First-principles data

Mo11NiSi24 [P1]
functional: DFT (r2SCAN)
D_calc: 6.21 g/cm³
ΔE vs. competing phases: 90 meV atom⁻¹
cohesive energy: 5.33 eV atom⁻¹

zinc gallium tungsten oxide (Zn8Ga15WO32) [#166]
functional: r²SCANh
ΔHf: -1.99 eV atom⁻¹

palmierite-type Ba3Nb2O8
functional: r²SCAN, harmonic
min. optical phonon freq. at Γ (DFT-r2SCAN, neg. if imag.): -47 1/cm
highest zone-centre mode frequency from r²SCAN, neglecting LO–TO splitting: 856 1/cm
lowest cell-doubling phonon frequency (r2SCAN, negative if imaginary): -47 1/cm
phonon ω_min (r2SCAN, negative if imaginary, else 0): -47 1/cm
highest frequency in the r²SCAN phonon dispersion: 874 1/cm

matlockite-type BiOCl
functional: DFT (r2SCAN)
magnetic moment: 0.00 Bohr magnetons per atom

BaY2NiO5 [Immm]
functional: hybrid DFT (HSE06)
theoretical direct gap Eg^dir: 4.07 eV
bandgap calculated with spin–orbit coupling (SOC): 3.63 eV
measured: band gap = 2.3 eV (photoemission and inverse photoemission)

Ti3W2Re3 intermetallic [#71]
functional: DFT (r2SCAN)
shear modulus: 121 GPa
elastic modulus: 312 GPa

Ag2Ga2Se3S [#5]
functional: hybrid DFT (HSE06)
theoretical direct gap Eg^dir: 1.59 eV
D_calc: 5.35 g/cm³
ΔE vs. competing phases: 3 meV atom⁻¹

LiNbO3-type ZnSnO3 [#161]
functional: hybrid DFT (HSE06)
valence band complexity factor Nv*K* from HSE06: 3.7
smallest eigenvalue of the HSE06 hole effective mass tensor: 2.92 mₑ
largest principal hole effective mass (HSE06): 5.37 mₑ
smallest HSE06-calculated vertical energy distance from the hole band to the next band near the VB edge: 0.01 eV
assured hole Fermi surface complexity factor (HSE06): 3.1
assured DOS mass md* for holes from HSE06: 6.18 mₑ

Ag2(ClO4)(SCN) [C2/c], interstitial Cu
functional: r²SCAN, against HSE06's band edges
acceptor ionisation energy (EA − EV): 2.04 eV
deepest defect energy level (above the VBM or below the CBM, whichever is closer): 2.01 eV

thorium mercury carbide (Th2HgC) [#160]
functional: DFT (r2SCAN)
D_calc: 11.57 g/cm³
ΔE vs. competing phases: -2 meV atom⁻¹
cohesive energy: 5.40 eV atom⁻¹
density of states at the Fermi level: 0.40 per eV per atom

Cu2ZnSnTeSe3 [Cm]
functional: r²SCAN+rVV10
crystal elongation from the Wulff construction: 1.02
equilibrium crystal shape (ECS) flatness: 1.14
surface area fraction of the dominant form on the equilibrium crystal shape: 18 %
surface energy weighted by Wulff facet area fractions: 0.531 J m⁻²
nanoparticle formation energy (size 5 nm): -0.293 eV atom⁻¹
sphericity Ψ of the equilibrium particle shape: 0.95

Zn4Te3Se [#25]
functional: HSE06+D3
ΔHf: -0.59 eV atom⁻¹

MgFeGaO4 [P4122]
functional: DFT (r2SCAN)
bulk elastic modulus: 190 GPa

Ga8Ge [I4/mmm]
functional: DFT (r2SCAN)
D_calc: 6.45 g/cm³
ΔE vs. competing phases: 180 meV atom⁻¹
cohesive energy: 2.77 eV atom⁻¹
density of states at the Fermi level: 0.32 per eV per atom

calcium molybdenum nitride (Ca2MoN3) [#15]
functional: DFT (r2SCAN)
cell volume per atom: 14.5 Å³/atom

Y12Co5Bi intermetallic [#71]
functional: DFT (r2SCAN)
remark: the magnetic order is undecided
largest local moment: 1.52 μ_B
μ0M: 0.00 T
magnitude of the spin polarization at the Fermi level: 0.00 %
magnetic energy difference ΔE = E_other − EFM (lowest-energy other order): -9 meV per magnetic atom